Computed values

HSE predicts that ordered In0.5Al0.5Sb (space group R3m, No. 160) has a calculated smallest direct gap of 0.865 eV.
mBJ predicts that anticotunnite sodium monosulfide (remark: doubtful) has a hole mass (harmonic mean over directions) of 1.450 m_e.
In the lab, unstrained VRh2Sn (I4/mmm) shows a volume of 15.04 Å³/atom (diffraction). PET-OMat-S (machine-learned potential) gives VRh2Sn (space group I4/mmm, No. 139) (ε_biax = +0.5% in the (001) plane) a volume of 16 Å³ per atom.
GGA-PBE gives a two-dimensional (2D) nanosheet of V2MoO8 (uniaxial strain εxx = +1%, x ∥ shortest lattice vector) a calculated smallest direct gap of 1.733 eV.
LDA predicts that ZrNbO4 (space group P2_1, No. 4) has a density of 6.283 g/cm³, a mean distance to the nearest neighbour of 2.051 Å, a lattice constant a of 5.027 Å, a lattice constant b of 5.080 Å, a lattice constant c of 5.245 Å and a β of the conventional cell of 101.8 °.
GGA-PBEsol predicts that Nb2AlN3 (space group C2/m, No. 12) has a mean distance from the Al site to its 6 nearest neighbours of 2.023 Å.
MACE-MPA-0+D3(BJ) (machine-learned potential) gives AsSb3Se2Te4 (space group R3m, No. 160) (remark: without LO-TO splitting) a highest zone-center phonon of 186 cm⁻¹.
GGA-PBE predicts that Co4Al13Si4 (space group F-43m) has a lattice constant a of 10.77 Å.
PET-OMat-S (machine-learned potential) gives W4NbC5 (space group I4/mmm, No. 139) a shear modulus (Hill average) of 116.3 GPa, a Young's modulus (Hill average) of 314.1 GPa, an elastic constant C11 of 562.9 GPa, an elastic constant C12 of 291.0 GPa, an elastic constant C13 of 207.5 GPa and an elastic constant C33 of 605.5 GPa.
GW (G0W0@PBE) gives fluorite-type barium dichloride (-0.75% uniaxial strain parallel to [001]) a calculated band gap of 7.7 eV.
GGA-PBE predicts that CGe2Si5 (space group R3m, No. 160) has a density of states within about 0.2 eV of the Fermi level of 0.081 states/eV per atom.
LDA predicts that elemental tin (Sn) (space group Imma, No. 74) has a density of states within about 0.2 eV of the Fermi level of 0.451 states/eV per atom and a mean Fermi velocity of 12.90 10⁵ m/s.